First-principles data

DFT (LDA) predicts that the (100) surface of MoRuN2 (space group Pnnm) (4.9 Å film) has a work function Φ of 5.22 eV.
DFT-PBE predicts that the (110) surface of niobium carbide (space group No. 216) (13.7 Å film) has a work function Φ of 3.92 eV. When NbC (Fm-3m) is measured, the work function is 4.1 eV.
vdW-DF predicts that a nanosheet of NbSSe (space group No. 160) (1 layer) (remark: doubtful) has a work function Φ of 5.82 eV.
DFT (LDA) predicts that the (100) surface of W4BO (space group No. 119) (6.5 Å film) has a work function Φ of 4.81 eV.
DFT-PBE gives a nanosheet of 1T-PtSSe (3 layers) (remark: doubtful) a work function Φ of 5.41 eV.
DFT (r2SCAN) predicts that the (11-20) surface of hR6-calcium disilicide (5.8 Å film) has a work function Φ of 3.69 eV.
DFT-PBEsol predicts that the (11-20) surface of MoRu (space group No. 187) (5.5 Å film) has a work function Φ of 4.43 eV.
PBE+D3(BJ) predicts that a nanosheet of VSnSe4 (space group No. 10) (1 layer) has a work function Φ of 5.43 eV.
DFT (r2SCAN) predicts that the (010) surface of AgCu4Al5 (space group Cm) (4.1 Å film) has a work function Φ of 4.60 eV.
DFT-PBE gives a (0001) surface slab of tantalum digermanide (about 11 Å thick) a work function Φ of 4.30 eV.
DFT-PBE gives the (10-10) surface of CoNi2Si6 (space group P-3m1) (13.2 Å film) a work function Φ of 4.76 eV.
r2SCAN+rVV10 gives the (110) surface of Heusler ZrCo2Sn (8.8 Å film) (remark: doubtful) a work function Φ of 4.13 eV.
PBE+D3 gives the (110) surface of indium (space group No. 229) (16.2 Å film) a work function Φ of 3.90 eV. Experiment gives In (I4/mmm) a work function of 4 eV.
DFT (r2SCAN) gives the (0001) surface of alpha-rhombohedral boron (12.5 Å film) a work function Φ of 4.81 eV. In the lab, B (phase not stated) shows a work function of 4.5 eV (photoelectric).
DFT-PBEsol gives a (10-10) film of TaNbC2 (about 8 Å thick) a work function Φ of 4.67 eV.
DFT-PBE predicts that the (0001) surface of hcp ruthenium (12.9 Å film) has a work function Φ of 4.98 eV. Experimentally, the (0001) surface of Ru (P63/mmc) has a work function of 5.4 eV ((0001) face).
DFT (r2SCAN) gives the (001) surface of CuS2 (space group Pa-3) (8.6 Å film) a work function Φ of 5.29 eV.
DFT-PBEsol gives the (110) surface of PtNiGeSi (space group P4mm) (4.7 Å film) a work function Φ of 4.88 eV.
DFT-PBE gives the (010) surface of TiNbSiGe (space group Cm) (3.6 Å film) a work function Φ of 3.94 eV.
WC predicts that the (010) surface of TiVSi4 (space group No. 38) (5.1 Å film) has a work function Φ of 4.54 eV.
hybrid DFT (HSE06) predicts that the (001) surface of palladium diphosphide (space group No. 15) (9.9 Å film) has a work function Φ of 5.33 eV.
DFT-PBE gives a (110) surface slab of IrCoAl2 (about 8 Å thick) a work function Φ of 4.92 eV.
DFT-PBE gives the (11-20) surface of Pb3SSe2 (space group P-3m1) (6.5 Å film) a work function Φ of 4.32 eV.
DFT-PBEsol gives the (11-20) surface of Ti2ZrCN2 (space group No. 156) (6.2 Å film) a work function Φ of 3.38 eV.